1. cubic VCaO$_3$: DFT (r2SCAN) magnetic moment 0.19 μB per atom
2. copper cobaltite spinel: DFT (LDA) magnetic moment 0.13 μB per atom
3. monoclinic Cd$_4$TiCaSb$_4$ (P2/m, No. 10), +2.4% strain applied along the [010] axis: rSCAN magnetic moment 0.19 μB per atom
4. MnNbP2 (P-3m1), at 1.5 GPa: rSCAN magnetic moment 0.60 μB per atom
5. rhombohedral AlMnLa$_2$O$_6$ (R-3, No. 148), with the lattice vectors of La$_2$MnFeO$_6$: DFT (PBE) magnetic moment 0.40 μB per atom
6. L10 iron platinum (P4/mmm, No. 123), ε$_{biax}$ = +0.5% in the (001) plane: DFT (LDA) magnetic moment 1.53 μB per atom; vs experiment: unstrained FePt (P4/mmm): net moment = 1.7 μB/atom
7. monoclinic NiCoPd$_2$O$_4$ (P2/m, No. 10), under uniaxial strain of -4.5% in the [001] direction, other dimensions fixed: DFT (PBEsol) magnetic moment 0.11 μB per atom
8. orthorhombic Al$_2$MnMoHf$_2$ (Amm2, No. 38), +2% equibiaxial strain in (010), other strain components zero: DFT (PBE) magnetic moment 0.22 μB per atom
9. orthorhombic NiPtFe$_2$ (Cmmm, No. 65): r2SCAN+rVV10 magnetic moment 1.73 μB per atom
10. tetragonal Ni$_3$Pt$_3$Fe$_2$ (P4mm, No. 99), ε$_{biax}$ = +0.75% in the (001) plane: DFT (PBEsol) magnetic moment 1.15 μB per atom
11. MnI2, sheet, on the lattice of MgI2: DFT (PBE) magnetic moment 1.67 μB per atom
12. tetragonal AlRuLa$_2$O$_6$ (I4/m, No. 87), +1% equibiaxial strain in (001), other strain components zero: DFT (PBE) magnetic moment 0.10 μB per atom
13. tetragonal Ag$_3$Co$_3$Fe$_2$ (P4mm, No. 99), -0.75% strain applied along the [001] axis: DFT (LDA) magnetic moment 1.23 μB per atom
14. CdCl2-type nickel(II) chloride (R-3m, No. 166), at 1.5 GPa: PBE+D3(BJ) magnetic moment 0.67 μB per atom
15. rhombohedral Sn$_5$Ni$_5$Mn$_4$Sc (R3m, No. 160): DFT (PBE) magnetic moment 0.85 μB per atom
16. CdMnS2 (Cm), -1.6% uniaxial strain along [010]: DFT (LDA) magnetic moment 0.00 μB per atom
17. orthorhombic Ni$_5$Ir$_4$Fe$_2$Mn (Pmmm, No. 47), with the lattice vectors of MnFe$_2$Co$_4$Ni$_5$: DFT (PBEsol) magnetic moment 0.67 μB per atom
18. rhombohedral BiRu$_2$LaO$_6$ (R32, No. 155): DFT (r2SCAN) magnetic moment 0.20 μB per atom
19. alpha-iron: DFT (PBE) magnetic moment 2.09 μB per atom; vs experiment: saturation moment per atom = 2.2 μB (bcc, 0 K)
20. monoclinic InCu$_2$Co (P2/m, No. 10), with the lattice vectors of CoCu$_2$Al: DFT (PBE) magnetic moment 0.00 μB per atom
21. orthorhombic Zr$_2$Fe$_4$Ge$_5$ (Ibam, No. 72): DFT (PBE) magnetic moment 0.74 μB per atom
22. cubic Co$_2$Mo (Fd-3m, No. 227): revTPSS magnetic moment 0.82 μB per atom
23. monoclinic Co$_2$Te$_3$O$_8$ (C2/c, No. 15): DFT (PBEsol) magnetic moment 0.46 μB per atom
24. monoclinic FeCo (C2/m, No. 12), +4.5% strain applied along the [010] axis: WC magnetic moment 2.18 μB per atom; vs experiment: unstrained FeCo (CuZn type, Pm-3m): saturation moment per atom = 2.35 μB (0 K, ordered state)
25. LuDyFe4 (F-43m), +2.4% biaxial strain in the (001) plane, other dimensions held: SCAN magnetic moment 0.47 μB per atom
26. CuZnO2 (P-6m2): DFT (r2SCAN) (remark: doubtful) magnetic moment 0.25 μB per atom
27. tetragonal Zn$_4$Mn$_3$Fe (P4/mmm, No. 123), ε$_{biax}$ = +2% in the (001) plane: DFT (PBEsol) magnetic moment 1.33 μB per atom
28. Gd2O3 (P6/mmm): LAK magnetic moment 2.80 μB per atom
29. tetragonal Fe$_2$Rb$_2$CsF$_7$ (I4/mmm, No. 139): PBE+U magnetic moment 0.00 μB per atom
30. orthorhombic iron(III) tantalate (FeTaO$_4$) (F222, No. 22): hybrid DFT (HSE06) magnetic moment 0.00 μB per atom
31. trigonal Mn$_4$Mg$_2$S$_5$Se (P3m1, No. 156): MS2 magnetic moment 1.67 μB per atom
32. YMn6Sn6 (P6/mmm), +2.4% uniaxial strain along [0001]: DFT (PBEsol) magnetic moment 1.03 μB per atom